{"compound": "MoTiZnO6", "space_group": "R3, no. 146", "method": "HSE", "volume [Å³ per atom]": 11.8}
{"compound": "K2CuNpO6", "space_group": "I4/m", "method": "r2SCAN+U", "volume [Å³ per atom]": 14.1}
{"compound": "MgNa3As", "space_group": "P4/nmm, no. 129", "method": "r²SCAN", "volume [Å³ per atom]": 29.2}
{"compound": "ZnPbP8", "space_group": "P4/nmm", "method": "r²SCAN", "volume [Å³ per atom]": 22.5}
{"compound": "SnFe7", "space_group": "Im-3m, no. 229", "method": "r²SCAN", "volume [Å³ per atom]": 12.8}
{"compound": "WMoSe4", "space_group": "Pmma", "method": "rev-vdW-DF2", "volume [Å³ per atom]": 20.6}
{"compound": "Nb3ScO6", "space_group": "R-3, no. 148", "method": "HSE", "volume [Å³ per atom]": 13.6}
{"compound": "Cs3NiO3", "space_group": "C2/m", "method": "r2SCAN+U", "volume [Å³ per atom]": 23.1}
{"compound": "Mg2Ni3O5", "space_group": "P21/m", "method": "r2SCAN+U", "volume [Å³ per atom]": 9.2}
{"compound": "chalcopyrite-type LiPN2", "method": "r²SCAN", "volume [Å³ per atom]": 9.3, "measured": "volume 9.31 Å³/atom (diffraction)"}
{"compound": "AlGaMgSiN4", "space_group": "Pc, no. 7", "method": "r2SCAN+rVV10", "volume [Å³ per atom]": 10.7}
{"compound": "SnPdNa2", "space_group": "F-43m, no. 216", "method": "r2SCAN+rVV10", "volume [Å³ per atom]": 19.7}
{"compound": "GeSiO4", "space_group": "I-4, no. 82", "method": "HSE", "volume [Å³ per atom]": 15.7}
{"compound": "Bi2RbCs", "space_group": "P21/c, no. 14", "method": "r²SCAN", "volume [Å³ per atom]": 48.5}
{"compound": "Sc2SnSe4", "space_group": "R-3m", "method": "r2SCAN+rVV10", "volume [Å³ per atom]": 25.1}
{"compound": "Au2NaKO4", "space_group": "C2/m, no. 12", "method": "r²SCAN", "volume [Å³ per atom]": 14.9}
{"compound": "GeS2", "space_group": "I-42d, no. 122", "method": "HSE", "volume [Å³ per atom]": 24.7, "measured": "volume 22.88 Å³/atom (diffraction)"}
{"compound": "CdK2SiTe2Se2", "space_group": "Fmm2, no. 42", "method": "r2SCANh", "volume [Å³ per atom]": 30.8}
{"compound": "Re2Rb4O9", "space_group": "P21, no. 4", "method": "r2SCAN0", "volume [Å³ per atom]": 20.1}
{"compound": "OsMo4Si3", "space_group": "I4/mcm, no. 140", "method": "r²SCAN", "volume [Å³ per atom]": 14.1}
{"compound": "Hf2CeO6", "space_group": "P-31m, no. 162", "method": "r²SCAN", "volume [Å³ per atom]": 13.6}
{"compound": "ScMo2O6", "space_group": "P21", "method": "r2SCAN+U", "volume [Å³ per atom]": 11.6}
{"compound": "Sc4O3N", "space_group": "Pm-3m, no. 221", "method": "r²SCAN", "volume [Å³ per atom]": 11.1}
{"compound": "Li3PO4", "space_group": "Cmcm, no. 63", "system": "no spin", "method": "r2SCAN+rVV10", "volume [Å³ per atom]": 9.8, "measured": "Li3PO4 (Pnma): volume 9.83 Å³/atom (diffraction)"}
{"compound": "Al3Ga2CuMo2", "space_group": "P-4m2, no. 115", "method": "revTPSS", "volume [Å³ per atom]": 14.2}
{"compound": "Ir3RhS6", "space_group": "R3, no. 146", "method": "HSE", "volume [Å³ per atom]": 16.2}
{"compound": "reidite (ZrSiO4)", "space_group": "I41/a", "method": "GGA-PBEsol", "volume [Å³ per atom]": 9.8, "measured": "volume 9.81 Å³/atom (diffraction)"}
{"compound": "FeC2", "space_group": "P-6m2, no. 187", "method": "r²SCAN", "volume [Å³ per atom]": 7.6}
{"compound": "La6Ir2O", "space_group": "P21/c", "method": "r²SCAN", "volume [Å³ per atom]": 27.7}
{"compound": "V2SiS4", "space_group": "Fd-3m, no. 227", "method": "r2SCAN+rVV10", "volume [Å³ per atom]": 17.4}
{"compound": "Zn3KRbTe4", "space_group": "Ima2, no. 46", "method": "r2SCAN+rVV10", "volume [Å³ per atom]": 31.5}
{"compound": "SiO4S", "space_group": "P21/c, no. 14", "method": "r2SCAN+rVV10", "volume [Å³ per atom]": 13.8}